First-principles data

| Formula | Symmetry | Case | Method | Remark | Result | experiment |
|---|---|---|---|---|---|---|
| tetragonal Mn₂Ge | I4/mmm | (001) surface, slab thickness = 12.3 Å | r²SCAN | - | largest single-site spin moment (m_max) 4.167 μ_B | - |
| monoclinic MnSe₂O₅ | C2/c | (001) surface, slab thickness = 7.6 Å | r²SCAN | - | largest single-site spin moment (m_max) 4.370 μ_B | - |
| orthorhombic barium metaniobate (BaNb₂O₆) | Pbam | substitutional Re impurity at the Nb site, 1 out of 8 | r2SCAN+rVV10 | doubtful: differences from other cells or methods may come from unequal k-meshes, smearings or other settings | largest single-site spin moment (m_max) 0.936 μ_B | - |
| monoclinic Sr₂RuFeO₆ | C2/m | - | r2SCAN+rVV10 | - | largest single-site spin moment (m_max) 3.993 μ_B | - |
| rhombohedral ordered Mg₀.₅Zn₁.₅VO₄ | R-3m | - | r²SCAN | - | largest single-site spin moment (m_max) 1.041 μ_B; ΔH_mix relative to Mg₂VO₄ (Fd-3m) and Zn₂VO₄ (Fd-3m) -3.539 meV atom⁻¹ | - |
| monoclinic ordered K₀.₅Na₀.₅RuO₃ | C2/c | (001) surface, slab thickness = 6.8 Å | GGA-PBEsol | not the ground state | largest single-site spin moment (m_max) 0.375 μ_B | - |
| gupeiite (triiron silicide) | - | - | MS2 | - | largest single-site spin moment (m_max) 2.425 μ_B | ordered moment = 2.2 μB (for Fe) |
| orthorhombic CaTiO3 | Pnma | Mo substituting for Ti, 12.5% Mo | DSH | doubtful: differences from other cells or methods may come from unequal k-meshes, smearings or other settings | largest single-site spin moment (m_max) 1.191 μ_B | - |